Formula	Space group	Functional	Volume [Å³/atom]	observed
vanadium selenide V<sub>3</sub>Se<sub>4</sub>	No. 176	DFT (PBEsol)	18.2	V3Se4 (C2/m): volume = 18.24 Å³/atom (diffraction)
Zn5Si28P4	P2/m	r2SCAN+rVV10	21.0	-